{"compound": "Co2Ni3Si10", "space_group": "I4/mmm, #139", "system": "antimony-for-silicon substitution (site 3 of 3), 10% Sb substitution", "method": "r²SCAN", "lattice constant a [Å]": 3.838, "lattice constant c [Å]": 27.68, "mean distance from the doped site to its 4 nearest neighbours [Å]": 2.529, "change in volume per atom [%]": 7.193}
{"compound": "FeAl2B2", "space_group": "P4/mbm", "system": "Ge substituting for Al, 1 in 16", "method": "GGA-PBEsol", "lattice constant a [Å]": 5.486, "lattice constant c [Å]": 3.153, "mean distance from the doped site to its 10 nearest neighbours [Å]": 2.381, "change in volume per atom [%]": 0.444}
{"compound": "marcasite-type ruthenium dinitride", "observed": "a = 4.073, b = 4.888, c = 2.707 Å (on the paper's own axes)", "method": "r²SCAN", "lattice constant a [Å]": 4.071, "lattice constant b [Å]": 4.891, "lattice constant c [Å]": 2.711, "density [g/cm³]": 7.941, "mean distance to the nearest neighbour [Å]": 1.578, "mean distance from N to its nearest neighbour [Å]": 1.337}
{"compound": "orthorhombic SrCuO2", "system": "bromine-for-oxygen substitution (3-fold site), site fraction 1/16", "method": "r²SCAN", "lattice constant a [Å]": 3.623, "lattice constant b [Å]": 16.26, "lattice constant c [Å]": 4.108, "mean distance from the doped site to its 3 nearest neighbours [Å]": 2.230, "change in volume per atom [%]": 6.169}
{"compound": "Sc2RhGa3", "space_group": "P6_3/mmc, #194", "method": "r²SCAN", "lattice constant a [Å]": 5.254, "lattice constant c [Å]": 8.342, "density [g/cm³]": 6.693, "mean distance to the nearest neighbour [Å]": 2.707, "shortest distance between two atoms [Å]": 2.589}
{"compound": "Mg2Rh3In", "space_group": "P4/mmm, #123", "system": "aluminum-for-indium substitution, site fraction 1/4", "method": "r²SCAN", "lattice constant a [Å]": 3.121, "lattice constant c [Å]": 9.287, "mean distance from the doped site to its 8 nearest neighbours [Å]": 2.640, "change in volume per atom [%]": -1.710}
{"compound": "Ti4NiCu", "space_group": "P4/mmm", "system": "Mn substituting for Ni, 1 in 4", "method": "r²SCAN", "lattice constant a [Å]": 2.958, "lattice constant c [Å]": 10.17, "mean distance from the doped site to its 8 nearest neighbours [Å]": 2.572, "change in volume per atom [%]": -0.135}
{"compound": "Sc3IrO6", "space_group": "R-3", "method": "r²SCAN", "lattice constant a [Å]": 8.851, "lattice constant c [Å]": 10.37}